formula  symmetry  system  measured  theory  volume per atom [Å³ per atom]
Sc2InN3  P-3m1, no. 164  -  -  SevenNet-l3i5 (machine-learned potential)  12.0
Cd3SeTe2  P3m1  -  -  PBE+D3  32.9
TaGe  Fm-3m  -  -  DFT-PBE  18.2
HfMoN2  P-6m2  -  -  DFT-PBE  11.0
Ba2SnRuO6  Fm-3m, no. 225  -  -  SevenNet-l3i5 (machine-learned potential)  14.2
Li2CuTlAs2  R3m  at 10 GPa  -  DFT-PBE  17.1
Ta2Si  I4/mcm  +1.5% biaxial strain in the (001) plane  -  DFT-PBEsol  16.2
γ-copper(I) iodide  F-43m, no. 216  -1.5% equibiaxial strain in (111)  unstrained CuI (F-43m): volume 27.74 Å³/atom (diffraction)  PBEsol+D3  25.1
Mg3CdS4  P-43m, no. 215  -  -  PET-OMat-S (machine-learned potential)  23.8
Li4Zn2SiGeO8  Pm, no. 6  -  -  MACE-MPA-0 (machine-learned potential)  11.0
Mo4S7Se  Cm, no. 8  +0.5% uniaxial deformation along [010]  -  PET-MAD-S 1.6+D3(BJ) (machine-learned potential)  18.3
GePN3  Amm2, no. 38  -  -  PET-OMat-S (machine-learned potential)  12.1
Li2BiNbO6  R3, no. 146  -0.5% equibiaxial strain in (0001)  -  MACE-MPA-0 (machine-learned potential)  11.6
LaY2AlO6  P3m1, no. 156  -  -  DFT-PBE  13.3
AlB7N7P  Imm2  -  -  DFT (LDA)  10.0
CsH2PO3Te  Cm, no. 8  -  -  DFT-PBEsol  18.9